Formula, Symmetry, Functional, V/N [Å³ per atom], experiment
C₆H₁₈N₄O₆, P2₁/c, r2SCAN+rVV10, 8, "volume = 8.77 Å³/atom (295 K, diffraction)"
C9H9N3O2, P-1, r2SCAN+rVV10, 9, "volume = 9.67 Å³/atom (294 K, diffraction)"
Ta₂GeC, R3m, r2SCAN, 14, -
Li2AgSn2, I41/amd, r2SCAN, 21, -
V6MnFe, Pm-3, r2SCAN, 13, -
Rb₂AgRhF₆, Fm3̄m, r2SCAN, 16, -
Ca₂Zn₄SnGe₃, P4̄m2, r2SCAN, 20, -
CaNi₃Cu₂, P6/mmm, r2SCAN, 14, -
La3Au2Sn4, C2/m, r2SCAN, 28, -
CsAuNpS₃, Cmcm, r2SCAN+rVV10, 27, -
CdMnCrS4, Imma, r2SCAN, 20, -
Mg2Zn3Sn, P63/mmc, r2SCAN, 19, -
CeAgSn, P6₃mc, r2SCAN, 26, -
Sc2MgNi2, Immm, r2SCAN, 17, -
BaCaOsO6, P312, r2SCAN, 16, -
TlLuNb₆Cl₁₈, R3, r2SCAN, 25, -
Hf₂CoIrSb₂, Pm, r2SCAN, 20, -
Sc₂RhZn, Fm3̄m, r2SCAN, 17, -
YPdZn₄, Cmcm, r2SCAN, 17, -
La3Rh3Si2, Pnma, r2SCAN, 22, -
Sc2HCl3, C2/m, r2SCAN+rVV10, 20, -
TiRhPtIn, I4̄m2, r2SCAN, 16, -
InGaTe, P3m1, r2SCAN+rVV10, 27, -
CaMg₂Bi₂, P3̄m1, r2SCAN+rVV10, 30, volume = 29.76 Å³/atom (diffraction)
Fr4TlBr5, I4, r2SCAN+rVV10, 47, -
Y₂AgGe₃, Fmmm, r2SCAN, 21, -
TiNb₁₂In₃, Pmmm, r2SCAN, 19, -
Mn₂PuO₆, Pnnm, r2SCAN+U, 12, -
NbRu3, P63/mmc, r2SCAN, 15, -
cobalt monotelluride, P4/nmm, r2SCAN+rVV10, 22, -
C₈H₇N₃O₄, P1̄, r2SCAN+rVV10, 9, "volume = 9.81 Å³/atom (296 K, diffraction)"
Hf₂Ni₂Si₃, Cmcm, r2SCAN, 14, -